Crystal & Space group & Case & Method & Remark & Result & expt. \\
\hline
IrSi$_2$ & Fm-3m & - & vdW-DF2 & - & bulk elastic modulus 135 GPa & - \\
MAX-phase CGaTa$_2$ & - & under uniaxial strain of +2.25% in the [1-100] direction & MACE-MPA-0 (machine-learned potential) & - & mean atomic volume 15 Å³/atom & - \\
CsLi$_3$S$_2$ & P-4m2 & - & r2SCAN meta-GGA & - & hole eff. mass (directional harmonic avg.) 1.305 m_0 & - \\
Cu$_3$S$_3$TaTe & R3m & under uniaxial strain of +1% in the [1-100] direction & HSE06 hybrid DFT & - & c-axis lattice parameter 9.406 Å; ρ 5.393 g cm⁻³; mean nearest-neighbour distance 2.354 Å; minimum distance from Te to its nearest neighbors 2.632 Å; longest center-to-vertex distance in the Te coordination polyhedron 2.654 Å; avg. transverse strain ε$_T$ -0.258 % & - \\
D019 Co$_3$W & P6$_3$/mmc & - & PET-OMat-S (machine-learned potential) & - & mean atomic volume 12 Å³/atom & volume 11.69 Å³/atom (diffraction) \\
Al$_2$B$_6$N$_5$P$_3$ & P3m1 & under uniaxial strain of +1% in the [1-100] direction & r2SCAN meta-GGA & - & a-axis length 2.972 Å; c-axis lattice parameter 19.70 Å; ρ 3.127 g cm⁻³; mean nearest-neighbour distance 1.708 Å; minimum distance from B to its nearest neighbors 1.553 Å; longest center-to-vertex distance in the B coordination polyhedron 1.965 Å & - \\
NbNi2Si & Fm-3m & - & vdW-DF2 & - & formation energy per atom -0.2 eV atom⁻¹ & - \\
ScNiGa & P-62m & - & BEEF-vdW & - & mean atomic volume 16 Å³/atom & - \\
AuInPd$_2$ & P4$_2$/mmc & - & PET-OMat-S (machine-learned potential) & - & elastic constant C$_{11}$ 126.6 GPa; elastic constant C$_{12}$ 141.1 GPa; elastic constant C$_{13}$ 121.6 GPa; elastic constant C$_{33}$ 158.9 GPa; elastic constant C$_{44}$ 60.41 GPa & - \\
C16H8F2N2O2 & P21/c & - & PBEsol0 & - & calculated smallest direct gap 2.380 eV & C16H8F2N2O2 (P21/c): optical gap 1.66 eV (film, 20 nm, UV-vis absorption) \\
AlCHf$_2$ & P6$_3$/mmc & at the lattice parameters of Ta$_2$AlC & r2SCAN+SOC & - & density of electronic states g(E) within roughly 0.2 eV on either side of the Fermi level 0.345 states/eV per atom & - \\
MnAlPb & P4/nmm & - & TASK & - & calculated energy band gap 0.0 eV & - \\
Hg$_2$Mg$_2$STe$_3$ & P3m1 & - & GGA-PBEsol & - & bulk elastic modulus 41 GPa & - \\
CdS$_2$Se$_3$Zn$_4$ & Imm2 & - & GGA-PBEsol & - & lowest Γ-point phonon frequency excluding acoustic modes (imaginary reported as negative) 43.59 1/cm & - \\
CdS$_3$SeZn$_3$ & R3m & - & SevenNet-0 (machine-learned potential) & - & formation energy per atom -0.5 eV atom⁻¹ & - \\
MoPd & Pmma & +1.5% isotropic strain within the (100) plane & r2SCAN meta-GGA & - & density of electronic states g(E) within roughly 0.2 eV on either side of the Fermi level 0.773 states/eV per atom; mean magnitude of the group velocity on the Fermi surface 3.779 10⁵ m/s; strain energy E$_s$ 9.435 meV atom⁻¹; mean in-plane normal stress in the tension-positive convention 6.517 GPa & - \\
Al$_2$LaO$_6$Y & Imm2 & under uniaxial strain of -1.6% in the [100] direction & PET-OMat-S (machine-learned potential) & - & strain energy E$_s$ 2.764 meV atom⁻¹; uniaxial tensile stress (negative in compression) -5.143 GPa & - \\
Ag$_2$GeS$_2$Se$_2$Zn & Fmm2 & - & SevenNet-l3i5 (machine-learned potential) & - & formation energy per atom -0.3 eV atom⁻¹ & - \\
HI$_2$Y & P6$_3$/mmc & - & rev-vdW-DF2 & doubtful & effective mass of electrons 0.71 m_0 & - \\
Ag$_2$Br$_6$Te & R-3 & - & HSE06+D3(BJ) & - & calculated smallest direct gap 3.010 eV & - \\
FeNiPd$_2$ & P2/m & under an applied pressure of 4 GPa & DFT-LDA & - & density of electronic states g(E) within roughly 0.2 eV on either side of the Fermi level 1.019 states/eV per atom; mean magnitude of the group velocity on the Fermi surface 2.927 10⁵ m/s; near-E$_F$ spin polarization -68.56 %; largest on-site spin moment 2.937 μB & - \\
CrTa$_8$ & I4/mmm & - & GGA-PBEsol & - & calculated energy band gap 0.0 eV & - \\
perovskite CdO$_3$Ti & Pnma & - & r2SCAN meta-GGA & - & strong optical absorption onset E$_{onset}$ at 10 μm⁻¹ 3.018 eV; reflectivity at 589 nm 21.55 %; refractive index at 589 nm 2.733; extinction coefficient at 589 nm 0.000; refractive index at 193 nm 1.829 & - \\
GeO$_2$Sr$_2$Te$_2$ & C2/m & - & GGA-PBEsol & - & effective mass of electrons 1.45 m_0 & - \\
Cd3SnSSe3 & Cm & on the lattice of Pb3SnSSe3 & HSE06 hybrid DFT & - & calculated energy band gap 1.0 eV & - \\
LiFeSe2 & P63mc & - & GGA-PBEsol & - & density of electronic states g(E) within roughly 0.2 eV on either side of the Fermi level 0.919 states/eV per atom; near-E$_F$ spin polarization -94.43 %; largest on-site spin moment 0.939 μB; ΔE relative to I41/amd -87.28 meV atom⁻¹ & - \\
Ag$_2$CuInLa$_4$ & R-3m & - & HSE06 hybrid DFT & - & calculated energy band gap 0.0 eV & - \\
Cl$_4$H$_2$Sn$_2$ & P2$_1$/c & under an applied pressure of 0.5 GPa & rVV10 & - & hole eff. mass (directional harmonic avg.) 1.590 m_0 & - \\
Au$_4$GePd$_4$ & I4/mmm & - & r2SCAN meta-GGA & - & mean atomic volume 16 Å³/atom & - \\
C$_{12}$H$_{10}$Cl$_2$HgN$_2$O$_4$ & P-1 & -4.5% isotropic strain within the (001) plane & vdW-DF3-opt2 & - & calculated energy band gap 2.3 eV & - \\
Fe3Ir5CoNi & Pm & - & PET-OMat-S (machine-learned potential) & - & bulk elastic modulus 189 GPa & - \\
MnP-type PdSi & Pnma & +2.25% uniaxial strain along [010] & r2SCAN meta-GGA & - & a-axis length 5.547 Å; b 3.543 Å; c-axis lattice parameter 6.062 Å; ρ 7.499 g cm⁻³; mean nearest-neighbour distance 2.433 Å; minimum distance from Pd to its nearest neighbors 2.433 Å & PdSi (Pnma): a = 5.599, b = 3.381, c = 6.133 Å (diffraction, on the paper's own axes); unstrained PdSi (MnP type, Pnma): density 7.693 g/cm³ (X-ray density) \\